CdFeO2 (cadmium iron oxide) [P4/mmm] | PET-OMat-S (machine-learned potential) | B0 133 GPa
CoAgAl2 intermetallic [P4/mmm] | SevenNet-l3i5 (machine-learned potential) | B0 129 GPa
CdZnSe2 (cadmium zinc selenide) [P3m1] | PET-OMAD-S (machine-learned potential) | B0 55 GPa
ScSbSTe2 [Pm] | MACE-MPA-0 (machine-learned potential) | B0 23 GPa
tantalum phosphide (TaP) [P-6m2] | PET-MAD-S 1.6 (machine-learned potential) | B0 163 GPa [expt.: TaP (I41md): bulk modulus = 225 GPa (synchrotron XRD in a diamond anvil cell)]
VTaN2 (vanadium tantalum nitride) [P-3m1] | MACE-MPA-0 (machine-learned potential) | B0 273 GPa
alpha-tin [Fd-3m] | DFT (r2SCAN) | B0 44 GPa [expt.: bulk modulus = 42.5 GPa (semiconducting form)]
Ca3PF3 [Pm-3m] | DFT-PBE | B0 48 GPa
rock-salt aluminum antimonide [Fm-3m] | revPBE+D3(BJ) | B0 73 GPa [expt.: AlSb (F-43m): bulk modulus = 58.2 GPa]
ThSbTe [P4/nmm] | PET-OMat-S (machine-learned potential) | B0 70 GPa
GaSc2N3 (gallium scandium nitride) [I4/mmm] | DFT-PBE | B0 194 GPa
cubic lead hafnate [Pm-3m] | DFT-PBEsol | B0 180 GPa [expt.: PbHfO3 (orthorhombic perovskite, Pbam): bulk modulus = 142 GPa]
Mg3ZnO4 (magnesium zinc oxide) [Cmmm] | rigid-ion Morse (force field) | B0 173 GPa
tantalum monoxide (TaO) [Pm-3m] | MACE-MPA-0 (machine-learned potential) | B0 229 GPa
In2Ga2AlSb5 (indium gallium aluminum antimonide) [Imm2] | SevenNet-l3i5 (machine-learned potential) | B0 34 GPa
Al2PAs [Cm] | GFN1-xTB (tight binding) | B0 69 GPa